At the SevenNet-l3i5 (machine-learned potential) level, hexagonal MnCoGe [P63/mmc] (+0.8% biaxial strain in the (0001) plane) shows an average volume per atom of 12 Å³/atom. According to SevenNet-l3i5 (machine-learned potential), lutetium sesquioxide [Ia-3] has an average volume per atom of 14 Å³/atom. When it is measured, the volume is 14.04 Å³/atom (diffraction). According to RPBE, PdSn [Pnma] (-0.5% biaxial strain in the (010) plane) has an average volume per atom of 21 Å³/atom. Measurements on unstrained PdSn (Pnma) find a volume of 18.74 Å³/atom (diffraction). At the r²SCAN+D3(BJ) level, rock-salt zinc monosulfide [Fm-3m] shows an average volume per atom of 16 Å³/atom. Measurements on ZnS (P63mc) find a volume of 19.81 Å³/atom (diffraction). According to SevenNet-l3i5 (machine-learned potential), Li2VNbS6 [R-3] has an average volume per atom of 18 Å³/atom. At the GFN1-xTB (tight binding) level, ordered W0.5Mo0.5Se2 [Pmmn] (-3% uniaxial strain along [001]) shows an average volume per atom of 19 Å³/atom. According to PW91, ZnTi3 [Pm-3m] has an average volume per atom of 16 Å³/atom. At the GGA-PBE level, Ga2FeTe4 [P-42m] shows an average volume per atom of 31 Å³/atom. At the PBE+D3(BJ) level, GaB5N3Sb3 [C2] (at 6 GPa) shows an average volume per atom of 15 Å³/atom. At the PBE+D3 level, demicheleite-(Br) (bismuth thiobromide) shows an average volume per atom of 28 Å³/atom. In experiments on it, the volume is 26.00 Å³/atom (diffraction). According to GGA-PBE, WC-type tungsten mononitride has an average volume per atom of 10 Å³/atom. In experiments on WN (P-6m2), the volume is 10.23 Å³/atom (diffraction). According to GGA-PBE, ordered Pt2Ge1.5Si1.5 [P-6m2] (+2% uniaxial strain along [11-20]) has an average volume per atom of 17 Å³/atom. According to GGA-PBE, Sn4Pb4CuAu [C2] (-1% biaxial strain in the (001) plane) has an average volume per atom of 27 Å³/atom. According to GGA-PBEsol, ordered PbSe0.25S0.75 [Pm-3m] has an average volume per atom of 26 Å³/atom. At the rev-vdW-DF2 level, BaTiO3 [Amm2] shows an average volume per atom of 13 Å³/atom. In the lab, BaTiO3 (Amm2) shows a volume of 12.85 Å³/atom (diffraction). At the r²SCAN+D3(BJ) level, ordered ZrS0.25Se1.75 [Pm] shows an average volume per atom of 25 Å³/atom.